We ran PET-OMAD-S (machine-learned potential) on tetragonal ordered MgZr0.5Ti0.5 (P4mm) and found that its mean atomic volume is 20.7 Å³/atom.

We ran MACE-MPA-0 (machine-learned potential) on orthorhombic V5Fe (Cmmm) and found that its mean atomic volume is 12.9 Å³/atom.

When monoclinic Sr4CdHgAs4 (Cm) is calculated with SG4, the mean atomic volume is 28.0 Å³/atom.

We ran DFT-LDA on chalcopyrite copper aluminum disulfide (I-42d) and found that its mean atomic volume is 17.6 Å³/atom. In experiments on it, the volume is 18.57 Å³/atom (diffraction).

We ran PET-MAD-S 1.6 (machine-learned potential) on cubic IrPd7 (Fm-3m) and found that its mean atomic volume is 14.7 Å³/atom.

When orthorhombic RbMgAuTe2 (Cmme) is calculated with r2SCAN meta-GGA, the mean atomic volume is 34.6 Å³/atom.

We ran r2SCAN+rVV10 on Ni2TaPO7 (Cm) (remark: not the ground state) and found that its mean atomic volume is 11.7 Å³/atom.

When hexagonal beryllium selenide (P63/mmc) is calculated with rev-vdW-DF2, the mean atomic volume is 14.8 Å³/atom.

We ran r2SCAN meta-GGA on rhombohedral NiPtF6 (R-3) (under biaxial strain of -1.5% in the (10-10) plane) and found that its mean atomic volume is 11.7 Å³/atom. Experimentally, unstrained NiPtF6 (R-3) has a volume of 12.00 Å³/atom (diffraction).

When cubic VZn3 (Pm-3m) is calculated with PET-OMAD-S (machine-learned potential), the mean atomic volume is 13.3 Å³/atom. Experiment gives VZn3 (Pm-3m) a volume of 14.24 Å³/atom (diffraction).

When rhombohedral YPt2Al (R-3m) is calculated with optB88-vdW, the mean atomic volume is 19.2 Å³/atom.

We ran r2SCAN meta-GGA on monoclinic Ta2Nb2CN (Pm) and found that its mean atomic volume is 13.7 Å³/atom.